Computed values

At the HSE06 level, AgCuB2Se4 (P222_1) shows a computed minimum vertical gap between the valence and conduction bands of 2.44 eV. According to HSE06, ordered Rb0.5K0.5Te (P-62m) has a computed minimum vertical gap between the valence and conduction bands of 1.72 eV and a computed electronic band gap E_g with SOC included of 0.77 eV. According to r²SCAN, GeBPN4 (I212121) has a computed minimum vertical gap between the valence and conduction bands of 3.97 eV. At the r²SCAN level, Cs2SnO3 (Cmcm) shows a computed minimum vertical gap between the valence and conduction bands of 3.25 eV. At the HSE06 level, GdAlNb2O6 (Ima2) shows a computed minimum vertical gap between the valence and conduction bands of 2.23 eV and a computed electronic band gap E_g with SOC included of 2.21 eV. At the HSE06 level, CaGa3N3 (R3m) shows a computed minimum vertical gap between the valence and conduction bands of 2.46 eV. At the HSE06 level, Cd2Si3Se7S (Cm) shows a computed minimum vertical gap between the valence and conduction bands of 2.70 eV. According to HSE06, AlV3O6F2 (Pmm2) has a computed minimum vertical gap between the valence and conduction bands of 2.15 eV, a D_calc of 4.27 g/cm3 and a signed distance to the hull of all other phases (positive above) of 36 meV/atom. At the HSE06 level, RaZrSe3 (P6_3cm) shows a computed minimum vertical gap between the valence and conduction bands of 0.46 eV. According to HSE06, BaCaSn (Pnma) has a computed minimum vertical gap between the valence and conduction bands of 0.69 eV, a D_calc of 4.28 g/cm3 and a signed distance to the hull of all other phases (positive above) of -60 meV/atom. According to HSE06, TiSn2O4 (P42/mbc) has a computed minimum vertical gap between the valence and conduction bands of 1.99 eV and a computed electronic band gap E_g with SOC included of 1.95 eV. Experimentally, TiSn2O4 (P42/mbc) has a band gap of 1.5 eV (powder, surface photovoltage spectroscopy) and an optical gap of 1.5 eV (roughly, the onset of the photovoltage, at an unstated temperature, by surface photovoltage spectroscopy, on a powder). According to HSE06, CsAg3Hg2SnAs4Se12 (P-42c) has a computed minimum vertical gap between the valence and conduction bands of 1.81 eV. According to HSE06, Tl2PdAs2Se5 (C2/c) has a computed minimum vertical gap between the valence and conduction bands of 1.15 eV and a computed electronic band gap E_g with SOC included of 0.84 eV. At the revTPSS level, KAgGeS3 (Pc) shows a computed minimum vertical gap between the valence and conduction bands of 1.80 eV. At the HSE06 level, Li6Cd5SnSb4 (I-4) shows a computed minimum vertical gap between the valence and conduction bands of 0.93 eV. According to HSE06, Ag2Ti2VO6(PO4) (P2_1) has a computed minimum vertical gap between the valence and conduction bands of 3.18 eV. At the HSE06 level, Lu2TeS2 (Immm) shows a computed minimum vertical gap between the valence and conduction bands of 2.81 eV. According to r²SCANh, RbLu7Ga6Si2O24 (C2) has a computed minimum vertical gap between the valence and conduction bands of 4.67 eV, a D_calc of 6.66 g/cm3 and a signed distance to the hull of all other phases (positive above) of 88 meV/atom. At the HSE06+D3 level, zinc-blende BP shows a computed minimum vertical gap between the valence and conduction bands of 4.40 eV, a D_calc of 3.08 g/cm3 and a signed distance to the hull of all other phases (positive above) of -342 meV/atom. When it is measured, the density is 2.97 g/cm³ (sphalerite, theoretical (X-ray) density). When BP (F-43m) is measured, the smallest direct gap is 4.25 eV (film, photo- and electroreflectance). At the r²SCAN level, Cs2NaAs3O9 (P2_1/c) shows a computed minimum vertical gap between the valence and conduction bands of 4.05 eV. According to HSE06, tetragonal AgI (P4/nmm) has a computed minimum vertical gap between the valence and conduction bands of 2.33 eV. In the lab, AgI (P63mc) shows a band gap of 2.8 eV. At the HSE06 level, Lu4HfGe2O12 (P-1) shows a computed minimum vertical gap between the valence and conduction bands of 4.89 eV, a computed electronic band gap E_g with SOC included of 4.84 eV, a D_calc of 8.81 g/cm3 and a signed distance to the hull of all other phases (positive above) of 102 meV/atom. According to HSE06, Mn2AlHfSiN5 (P2_1) has a computed minimum vertical gap between the valence and conduction bands of 3.51 eV and a computed electronic band gap E_g with SOC included of 3.12 eV. At the HSE06 level, sulvanite-type Cu3TaSe4 shows a computed minimum vertical gap between the valence and conduction bands of 3.02 eV.